Benchmark for Mg3ReH7 (P63/mmc)

### Lattice constant c
| source | value | notes |
|---|---|---|
| DFT (PBEsol) | 10.6 Å | calculated |
| expt. | 10.594 Å | X-ray powder diffraction |

### Lattice constant a
| source | value | notes |
|---|---|---|
| DFT (PBEsol) | 4.786 Å | calculated |
| expt. | 4.862 Å | X-ray powder diffraction |